| crystal | space group | system | functional | remark | result | measured |
|---|---|---|---|---|---|---|
| Mg2Zn3O5 | Imm2 | +0.5% biaxial strain in the (010) plane | PBEsol | - | volume 12 Å³ per atom | - |
| ordered Cs0.5Na0.5Au | P4/mmm, No. 123 | - | PET-OMat-S (machine-learned potential) | - | formation energy -0.3 eV per atom | - |
| CsSb4F13 | I-4, No. 82 | - | r²SCAN | - | calculated smallest direct gap 5.453 eV | - |
| hexagonal ReB2 | P63/mmc | - | r²SCAN | - | density of states within about 0.2 eV of the Fermi level 0.193 states/eV per atom; melting point 2604 K | melting point = 2670 K (roughly, by thermal analysis) |
| Co4InBi | P-6m2, No. 187 | - | PBEsol | - | lattice constant a 4.318 Å; lattice constant c 5.199 Å; density 11.07 g/cm³; mean distance to the nearest neighbour 2.472 Å; shortest distance from Co to its first shell of neighbours 2.432 Å; longest distance from Co to its first shell of neighbours 2.851 Å | - |
| C15 Pt2Y | - | - | LDA | - | density of states within about 0.2 eV of the Fermi level 0.552 states/eV per atom; shear modulus (Hill average) 91.62 GPa; Young's modulus (Hill average) 238.0 GPa; elastic constant C11 288.2 GPa; elastic constant C12 151.5 GPa; elastic constant C44 111.5 GPa | - |
| ordered Ge1.5Si1.5N4 | R3, No. 146 | - | PBEsol | doubtful | hole mass (harmonic mean over directions) 1.473 m_e | - |
| Mo2S3 | P2_1/m, No. 11 | - | PBE | - | lattice constant a 6.154 Å; lattice constant b 3.206 Å; lattice constant c 8.670 Å; density 5.736 g/cm³; mean distance to the nearest neighbour 2.392 Å; β of the conventional cell 102.8 ° | density = 5.75 g/cm³ (pycnometry) |
| Ag3SnP7 | P21/m | +1% biaxial strain in the (001) plane | HSE06@PBE | - | calculated smallest direct gap 1.324 eV | - |
| InGa2Sb3 | Imm2, No. 44 | - | PET-OMat-S (machine-learned potential) | - | shear modulus (Hill average) 23.51 GPa; Young's modulus (Hill average) 59.31 GPa; Poisson's ratio (Hill average) 0.261; Vickers hardness (empirical estimate) 3.550 GPa; longitudinal speed of sound in a polycrystal 3.689 km/s; transverse speed of sound in a polycrystal 2.097 km/s | - |
| Rb2Cs2PCl | R-3m | - | PBE+D3(BJ) | - | bulk modulus 10 GPa | - |
| fluorite CdF2 | - | pressurized to 4.5 GPa | PET-MAD-S 1.6 (machine-learned potential) | - | volume 13 Å³ per atom | CdF2 (Fm-3m) at ambient pressure: volume = 13.03 Å³/atom (diffraction) |
| Ag3CuCo2Sn2 | Amm2 | - | PBEsol | - | longest distance from Co to its first shell of neighbours 2.867 Å | - |
| TiWSi4 | Amm2, No. 38 | - | PET-OMat-S (machine-learned potential) | - | lowest optical phonon at the zone centre (negative if imaginary) 99.01 cm⁻¹ | - |
| GeSc2Te4 | R-3m, No. 166 | - | rVV10 | - | lattice constant a 4.208 Å; lattice constant c 41.23 Å; density 5.301 g/cm³; mean distance to the nearest neighbour 2.934 Å | - |
| Ruddlesden-Popper Sr2SnO4 | I4/mmm, No. 139 | -0.75% biaxial strain parallel to (001) | PBE | - | energy relative to the unstrained cell 1.202 meV/atom; mean in-plane stress, positive in tension -1.557 GPa | - |